Computed values

Q: What does LAK give for Ti2PSb in P63/mmc (-1% uniaxial strain along [11-20])?
A: The reflectance R at λ = 589 nm is 42.58 %, the optical constant n at 589 nm is 3.173, the k at 589 nm is 2.166, the optical constant n at 193 nm is 1.787 and the k at 193 nm is 2.314.

Q: What does MS-B86bl give for In$_{3}$As$_{2}$Sb in P$\bar{3}$m1 (uniaxial strain ε = -1.2% along [0001])?
A: The cell volume per atom is 24.7 A^3/atom.

Task: estimate the r²SCAN result for SnMg$_{2}$Se$_{4}$ in I$\bar{4}$2m.
Answer: harmonic average of the effective mass of holes over crystal directions 0.610 m₀, G$_{Hill}$ 12.85 GPa, E$_{VRH}$ 33.33 GPa, single-crystal elastic constant C11 37.04 GPa and single-crystal elastic constant C12 17.15 GPa

Q: What does rVV10 give for ordered NbWS$_{3.5}$Se$_{0.5}$ in P3m1?
A: The DOS within ~0.4 eV of E$_{F}$ is 0.378 states/eV per atom.

Task: estimate the GGA-PBEsol result for ZnCd$_{2}$S$_{2}$Se in P3m1.
Answer: unit cell dimension a 4.048 Å, lattice parameter c 10.07 Å, calculated density 5.035 g/cm³, average nearest-neighbor distance 2.462 Å, minimum distance from Zn to its nearest neighbors 2.423 Å and maximum first-shell Zn–neighbour separation r$_{max}$ 2.431 Å

Q: What does BEEF-vdW give for FeMg6Ge2 in P-62m (-4.5% biaxial strain in the (11-20) plane)?
A: The net spin moment is 0.18 Bohr magnetons per atom.

Task: estimate the HSE result for SnRb$_{2}$BrI$_{3}$ in I4mm (lattice parameters set to Cs$_{2}$SnBrI$_{3}$ values).
Answer: theoretical smallest direct gap 1.397 eV

Task: estimate the TASK result for MgPbSe$_{2}$ in Amm2.
Answer: theoretical smallest direct gap 1.935 eV

Task: estimate the GGA-PBEsol result for Ni6AlTe2 in I4mm (+3% uniaxial strain along [001]).
Answer: theoretical band gap E$_{g}$ 0.00 eV

Task: estimate the mBJ result for Mg4SSe2Te in Pmm2 (at 2 GPa) (remark: doubtful).
Answer: harmonic average of the effective mass of holes over crystal directions 0.746 m₀

Task: estimate the r²SCAN result for Cu$_{3}$FeSc$_{4}$ in Pmmm.
Answer: DOS within ~0.2 eV of E$_{F}$ 0.603 states/eV per atom

Q: What does PET-MAD-S 1.6 (machine-learned potential) give for CdPbSe$_{2}$ in I$\bar{4}$2d?
A: The frequency of the lowest Γ-point optical mode (negative values denote imaginary frequencies) is 25.45 cm-1.

Task: estimate the PBEsol+DMFT result for Cr3Co4Sn2 in P-3m1 (remark: not the ground state).
Answer: maximum PM-phase persistent d-shell moment 3.393 μ_B and largest instantaneous d-shell magnetic moment 3.654 μ_B

Q: What does HSE give for MnRbCs$_{2}$O$_{4}$ in Imm2 (parallel spins) (remark: doubtful: the run may have ended in a false, metastable or unconverged electronic or spin state)?
A: The maximum local spin moment is 1.779 μ_B.

Measurements on C18H10Cl2O2S2 (P-1) at ambient pressure find an optical gap of 2.08 eV (295 K, optical spectroscopy).
Task: estimate the evGW0@r²SCAN result for C18H10Cl2O2S2 in P-1 (at 4.5 GPa).
Answer: theoretical band gap E$_{g}$ 2.66 eV

Q: What does BEEF-vdW give for MgNi2 in Pnma?
A: The DOS within ~0.4 eV of E$_{F}$ is 1.128 states/eV per atom.

Q: What does r²SCAN give for Pt$_{2}$FeTa in I4/mmm (two-up, one-down spin sequence) (remark: doubtful)?
A: The energy referenced to the calculation started from parallel spins is 108.8 meV per Fe atom.

Task: estimate the PET-OMat-S (machine-learned potential) result for CuIr$_{8}$ in I4/mmm.
Answer: single-crystal elastic constant C44 185.0 GPa, ν$_{VRH}$ 0.276, speed of sound (longitudinal, polycrystalline) 4.980 km/s, transverse elastic wave velocity in the polycrystal 2.771 km/s and θ$_{D}$ from elastic constants 378.3 K

Task: estimate the HSE result for Al$_{5}$Ni$_{2}$Co$_{2}$Ru in R3m (remark: doubtful: it includes the strain energy of another functional's geometry).
Answer: E$_{form}$ -0.73 eV/atom

Task: estimate the PET-OMAD-S (machine-learned potential) result for IrRu$_{3}$ in P3m1 ((0001)-plane biaxial strain: -2.4%).
Answer: total energy per atom referenced to zero strain 35.41 meV atom⁻¹ and average in-plane stress (σ$_{xx}$ + σ$_{yy}$)/2 (tensile > 0) -18.67 GPa

Task: estimate the r²SCAN+rVV10 result for GeSb$_{2}$Te$_{4}$ in R3m (shear strain of +1.5% between the [1$\bar{1}$00] and [0001] directions).
Answer: average nearest-neighbor distance 2.965 Å, minimum distance from Ge to its nearest neighbors 2.816 Å and maximum first-shell Ge–neighbour separation r$_{max}$ 2.816 Å

Task: estimate the GGA-PBEsol result for Ni$_{4}$Nb$_{3}$ in I4/mmm ((110)-plane biaxial strain: +1.5%).
Answer: DOS within ~0.2 eV of E$_{F}$ 0.711 states/eV per atom, total energy per atom referenced to zero strain 6.543 meV atom⁻¹ and average in-plane stress (σ$_{xx}$ + σ$_{yy}$)/2 (tensile > 0) 5.361 GPa

Q: What does MACE-MPA-0 (machine-learned potential) give for FeTa$_{5}$ in P4/mmm?
A: The B$_{0}$ is 226 GPa.

Task: estimate the MEAM (force field) result for Ni$_{5}$CoFe$_{4}$Mn$_{2}$ in Pmm2 (uniaxial strain ε = -0.5% along [010]).
Answer: cell volume per atom 11.5 A^3/atom